formula	symmetry	system	theory	remark	volume [Å^3/atom]	experimental value
IrCo2Ni	P4/mmm	at 16 GPa	PBE	-	11.2	-
trigonal ZnMgO2	#156	P3m1-ordered, unlike-pair fraction 25%	PBE	-	12.3	-
tetragonal Ti3SrBa2O9	#99	biaxially strained by +1.5% in the (100) plane	MACE-MPA-0 (machine-learned potential)	-	13.3	-
rhombohedral ZrHfSe4	#166	-	MACE-MPA-0 (machine-learned potential)	-	22.0	-
SnZnO2	R3m	-	PBEsol	-	14.8	-
cubic dimagnesium stannide	-	-	PBE	-	26.3	volume = 25.73 Å³/atom (diffraction)
tetragonal HgKNaTe2	#115	-	PET-MAD-S 1.6 (machine-learned potential)	-	37.2	-
tetragonal GaAgLa2Sb4	#115	-	PBE	-	27.4	-
orthorhombic SnMnCu2	#63	biaxially strained by -2.25% in the (100) plane	PET-OMat-S (machine-learned potential)	-	14.7	unstrained SnMnCu2 (Fm-3m): volume = 14.72 Å³/atom (diffraction)
rutile hafnium dioxide	#136	ε_[110] = +1%, uniaxial	PBEsol	-	12.4	unstrained HfO2 (P21/c): volume = 11.53 Å³/atom (diffraction)
rhombohedral GePbC2	#160	-	LDA	-	14.5	-
trigonal calcium nitride chloride (Ca2NCl)	#164	-	PBEsol	-	18.7	-
rhombohedral ScGaN2	#166	-	PBEsol	-	10.3	-
cubic elemental tin (Sn)	#221	-	PBEsol	-	27.9	Sn (I41/amd): volume = 27.05 Å³/atom (diffraction)
rock-salt HfN	Fm-3m	-	PBEsol	doubtful	11.4	volume = 11.53 Å³/atom (diffraction)
hexagonal In2SbF	#187	-	rev-vdW-DF2	-	25.1	-